Computed values

With PBE+D4, we obtain for monoclinic Mg₃O₅Zn₂ in No. 12 (-1.6% equibiaxial strain in (001)) an average volume per atom of 9.6 Å^3/atom.
Calculations on α-CsI₃Sn in No. 221 (uniaxial strain ∥ [001]: -2%) with r2SCAN yield an average volume per atom of 47.9 Å^3/atom. As measured, unstrained CsI3Sn (Pnma) has a volume of 43.59 Å³/atom (300 K, diffraction).
Calculations on hcp Cu in No. 194 (+1% equibiaxial strain in (0001)) with GFN1-xTB (tight binding) yield an average volume per atom of 14.1 Å^3/atom. In experiments on unstrained Cu (Fm-3m), the volume is 11.81 Å³/atom (diffraction).
Calculations on tetragonal Ga₂LiSc₂ in No. 127 (+1.2% equibiaxial strain in (100)) with PBE yield an average volume per atom of 19.7 Å^3/atom.
With SevenNet-l3i5 (machine-learned potential), we obtain for orthorhombic GaIn₃Sb₄ in No. 38 (uniaxial strain ∥ [010]: +1.2%) an average volume per atom of 35.2 Å^3/atom.
Calculations on tetragonal Cd₂Sc in No. 141 with PBE yield an average volume per atom of 22.1 Å^3/atom.
With EAM (force field), we obtain for tetragonal Ag₃CoCu₂ in No. 99 (at 3 GPa) an average volume per atom of 14.3 Å^3/atom.
With PBEsol, we obtain for rhombohedral AgLiNbO₆Ta in No. 146 (uniaxial strain ∥ [11̄00]: +1%) an average volume per atom of 11.4 Å^3/atom.